Computed values

At the DFT-HSE06 level, BaNb₂O₆ (P3̄1m) shows a calculated least direct gap of 5.18 eV and a calculated band gap with spin-orbit coupling of 4.93 eV. When BaNb2O6 (C2221) is measured, the band gap is 3.77 eV (powder, diffuse reflectance) and the band gap is 3.84 eV (powder, diffuse reflectance).

At the DFT-HSE06 level, MoTe₃O₁₂ (P2₁) shows a calculated least direct gap of 3.24 eV and a calculated band gap with spin-orbit coupling of 3.17 eV.

At the r2SCANh level, GaAl(BO₃)₂ (R3̄) shows a calculated least direct gap of 6.97 eV, a calculated band gap with spin-orbit coupling of 6.96 eV, a density of 4.36 g/cm³ and an energy above competing phases of -1 meV/atom.

According to DFT-HSE06, NaAgGa2O4 (P21) has a calculated least direct gap of 2.71 eV, a calculated band gap with spin-orbit coupling of 2.51 eV, a density of 5.12 g/cm³ and an energy above competing phases of 20 meV/atom.

At the DFT-HSE06 level, KTcO₄ (Pbcn) shows a calculated least direct gap of 4.75 eV.

According to DFT-HSE06, Gd₁₅CuO₂₄ (R3̄) has a calculated least direct gap of 2.35 eV and a calculated band gap with spin-orbit coupling of 2.32 eV.

At the DFT-HSE06 level, MgAl₃B₃O₁₀ (P1̄) shows a calculated least direct gap of 8.40 eV.

At the DFT-HSE06 level, BaMgO₂ (P3₁21) shows a calculated least direct gap of 4.88 eV, a calculated band gap with spin-orbit coupling of 4.75 eV, a density of 4.76 g/cm³ and an energy above competing phases of 43 meV/atom.